Sc3B2N5 (C2/m, monoclinic) by PET-OMAD-S (machine-learned potential) => volume 9.9 Å³ per atom
Sb2GaPAs2 (Imm2) by PBE+D3(BJ) => volume 26.9 Å³ per atom
NbPF (Cmmm), -1.2% uniaxial strain along [010] by vdW-DF => calculated band gap 0.00 eV
CoMo2 (Fm-3m, cubic) by rev-vdW-DF2 => density of states within about 0.2 eV of the Fermi level 1.323 states/eV per atom
Ru4Ge3Sn (R3) by PET-OMat-S (machine-learned potential) => volume 15.4 Å³ per atom
Ni3PdSi4 (Pmc2_1, orthorhombic) by PBE+rVV10L => density of states within about 0.4 eV of the Fermi level 0.290 states/eV per atom
Hg2Zn2SSe3 (Pm) by SevenNet-l3i5 (machine-learned potential) => lowest optical phonon at the zone centre (negative if imaginary) 20.83 cm⁻¹
HfGe4SiN8 (C2/m, monoclinic) by PET-OMat-S (machine-learned potential) => formation energy -0.33 eV per atom
WZr (Cmmm, orthorhombic) by PBE => transverse speed of sound in a polycrystal 1.973 km/s, elastic Debye temperature 249.9 K
GeS2 (P4_2/nmc, tetragonal), -1.5% equibiaxial strain in (001) by GW (G₀W₀@PBE) => calculated band gap 2.32 eV [measured: unstrained GeS2 (amorphous): optical gap 3.07 eV]
MgZnO2 (R-3m) by rigid-ion Morse (force field) => volume 9.3 Å³ per atom
BeTe (F-43m) by r2SCAN+D4 => bulk modulus 61 GPa [measured: bulk modulus 66.8 GPa (zinc blende (B3), powder, 300 K)]
rhombohedral BaTiO3 (R3m), -1.5% uniaxial strain along [0001] by revPBE => hole mass (harmonic mean over directions) 1.237 m_e
VMoS4, 2D sheet by r²SCAN => density of states within about 0.2 eV of the Fermi level 0.449 states/eV per atom
Cd2AsBr (P3m1), +1% biaxial strain in the (0001) plane by HSE06 => calculated band gap 0.00 eV
L11 PtCu (R-3m) by MACE-MPA-0 (machine-learned potential) => volume 14.0 Å³ per atom